DFT results

orthorhombic CsPb2Cl5 (Immm)
functional: DD-r²SCANH
theoretical widest gap near the Fermi level: 5.395 eV
theoretical gap between filled and empty levels: 5.395 eV
lab value: CsPb2Cl5 (I4/mcm): optical gap 4.46 eV (powder, diffuse reflectance onset)

trigonal Ni2AgAl3 (P3m1), neutral Ni-on-Ag antisite defect (Ni_Ag), 24-atom supercell, elemental reference states
functional: r²SCAN
formation energy: -0.14 eV

(100) tetragonal WRhNi6 surface (I4/mmm), t_film = 9.1 Å
functional: HSE
net magnetic moment: 0.53 μB/atom

cubic RuPdAs (F-43m)
functional: GAM
remark: doubtful: it includes the strain energy of another functional's geometry
formation energy: -0.03 eV/atom

Mg3PdAl3Ge2 (P-62m), As substituting for Ge, 25% As
functional: optB88-vdW
density of states within about 0.4 eV of the Fermi level: 0.235 states/eV per atom

tetragonal YSc4N5 (I4/m)
functional: r²SCAN
remark: doubtful
mean electron effective mass: 0.24 m_e

monoclinic MgZnSi2O6 (C2/c)
functional: DFT-LDA
remark: doubtful: it includes the strain energy of another functional's geometry
formation energy: -2.88 eV/atom

monoclinic Cu4In2SnSb (Pm)
functional: GAM
density of states within about 0.4 eV of the Fermi level: 0.354 states/eV per atom
energy of mixing from Cu2InSn and Cu2InSb in the Pmc21 structure: 1.111 meV/atom

NaHgSe (C2/m), (010) surface, 8.0 Å film
functional: HSE12
ionization energy: 5.56 eV

LaZn2In (Pmma)
functional: SevenNet-l3i5 (machine-learned potential)
lowest optical phonon at the zone centre (negative if imaginary): 25.35 cm⁻¹

(001) cubic BaCuSi surface (P213), t_film = 13.1 Å
functional: r²SCAN
density of states within about 0.2 eV of the Fermi level: 0.581 states/eV per atom

Pt2NiSi4 (R-3m)
functional: rMS-RPBEl
theoretical band gap: 0.00 eV